DFT results

PBEsol gives Sn_{Bi} in bismuth oxytelluride (space group I4/mmm) (1 in 10) a density of states within about 0.4 eV of the Fermi level of 0.202 states/eV per atom.
SOGGA predicts that YGe (space group Pnma) has a density of states within about 0.4 eV of the Fermi level of 0.495 states/eV per atom.
HSE06 gives the (112̄0) SrCaZn₂Si₂ surface (space group P3̄m1) (6.3 Å film) (remark: doubtful: it includes the strain energy of another functional's geometry) a surface energy of 1.15 J/m².
EAM (force field) predicts that A15 iron has a volume of 12.3 Å³ per atom. As measured, Fe (Im-3m) has a volume of 11.64 Å³/atom (10 K, diffraction).
AM05 gives Ta2Cr3Fe (space group R-3m) a density of states within about 0.4 eV of the Fermi level of 1.260 states/eV per atom, a spin polarisation near the Fermi level of 7.46 % and a largest spin moment on one atom of 0.935 μB.
PET-OMAD-S+D3(BJ) (machine-learned potential) gives Lu_{Sc} (4-fold site) in Sc₅AgSe₈ (space group I4̄m2) (1 in 10) a substitution energy of 0.18 eV.
r2SCAN+D3(BJ)+SOC gives S_{Se} (site 1 of 2) in Sc₅SbSe₄ (space group C2/m) (1 in 12) a density of states within about 0.4 eV of the Fermi level of 0.548 states/eV per atom.
r2SCAN+SOC gives the (1 0 1) Ta₃Mo surface (space group P4/nmm) (9.4 Å film) (remark: doubtful: it includes the strain energy of another functional's geometry) a surface energy of 3.03 J/m².
PBEsol+DMFT predicts that Ga_{Sn} in Ag₂MnSnS₄ (space group I4̄) (1 in 4) has a largest lasting moment of a d shell in the paramagnet of 4.685 μB and a largest instantaneous moment of a d shell of 4.722 μB.
HSE06 gives MoBiF₆ (space group R3̄) (remark: doubtful) a hole mass (harmonic mean over directions) of 2.945 m_e.
TASK predicts that the (101̄0) Ca₂Pd₃Sb surface (space group P6₃/mmc) (4.8 Å film) has a work function of 2.59 eV.
HSE06 gives the (010) surface of In2SnMoO8 (space group Cmmm) (10.4 Å film) a computed smallest direct gap of 2.335 eV.
PET-OMAD-S+D3(BJ) (machine-learned potential) predicts that B_{P}× (site 3 of 4) in AlB₃P₄ (space group R3m) (32-atom cell, from the pure elements) has a formation energy of 0.86 eV.
LDA gives the (0 0 1) β-zinc molybdate surface (9.7 Å film) an electron affinity of 5.20 eV.
HSE03 gives Ti_{Nb} in TaNbWCo₉ (space group C2) (1 in 4) a density of states within about 0.4 eV of the Fermi level of 0.502 states/eV per atom.
PET-MAD-S 1.6 (machine-learned potential) predicts that the (010) surface of Y4AlCl5 (space group C2/m) (5.6 Å film) has a surface energy of 0.85 J/m².
r2SCAN+rVV10 gives a 2D slab of Sn₂PtSe₆ (space group R3̄) (2 layers) (remark: doubtful: two programs disagree under rev-vdW-DF2) a mean spacing of the layers of 6.072 Å.
WC predicts that Cl substituting for Te (8-fold site) in Tl4PbTe3 (space group I4/mcm) (1 in 12) (remark: doubtful) has a substitution energy of -0.92 eV.
MACE-MPA-0 (machine-learned potential) predicts that Au₂Ag₃ (space group C2/m) has a bulk modulus of 98 GPa.
r2SCAN-L predicts that Hf₅CuPb₃ (space group P6₃/mcm) has a density of states within about 0.4 eV of the Fermi level of 0.724 states/eV per atom.
PBEsol predicts that Pb_{Al} in LaYAgAl (space group P4mm) (1 in 8) has a substitution energy of -0.31 eV.
r2SCAN predicts that Zr₃Fe (space group Cmcm) has a lattice constant a of 3.248 Å, a lattice constant b of 10.94 Å, a lattice constant c of 8.982 Å, a density of 6.861 g/cm³, a mean distance to the nearest neighbour of 2.576 Å and a shortest distance between two atoms of 2.564 Å. Experimentally, it has a = 3.322, b = 10.973, c = 8.822 Å (polycrystal, powder XRD, on the paper's own axes).
r2SCAN predicts that TaNbCr3Ni (space group P2/m) has a computed band gap of 0.00 eV.
r2SCAN-L gives Cd₄Zn₄Te₃S₅ (space group Cm) (remark: doubtful: it includes the strain energy of another functional's geometry) a formation energy of -0.68 eV per atom.